[r2SCAN+D3(BJ)] 1T-PtS2: volume = 19 A^3/atom [expt.: volume 18.26 Å³/atom (diffraction)]
[r2SCAN] PtSbTe (Pmn21): volume = 25 A^3/atom
[r2SCAN] Cr3Si (Fm-3m), -1.6% uniaxial strain along [001] (remark: doubtful): volume = 12 A^3/atom [expt.: unstrained Cr3Si (Pm-3n): volume 11.81 Å³/atom (diffraction)]
[PBEsol] C6Hf2Mo3V (P3m1): volume = 11 A^3/atom
[MACE-MPA-0 (machine-learned potential)] Au8HfScZn2 (P-1), at 1.5 GPa: volume = 18 A^3/atom
[PET-OMat-S (machine-learned potential)] ordered Ta0.5Nb2.5Co (I4/mmm): volume = 16 A^3/atom
[LDA] BPd2 (I4/mcm): volume = 11 A^3/atom [expt.: BPd2 (Pnnm): volume 12.47 Å³/atom (diffraction)]
[PET-OMAD-S (machine-learned potential)] CdSSe2Te3Zn5 (Cm): volume = 25 A^3/atom
[SevenNet-l3i5 (machine-learned potential)] GeNZr2 (P63/mmc): volume = 16 A^3/atom
[MACE-MPA-0 (machine-learned potential)] LaNbS4 (C2/c): volume = 24 A^3/atom
[r2SCAN] CaPRh (P63/mmc): volume = 20 A^3/atom
[r2SCAN] Cl4HgPb2 (C2/m): volume = 36 A^3/atom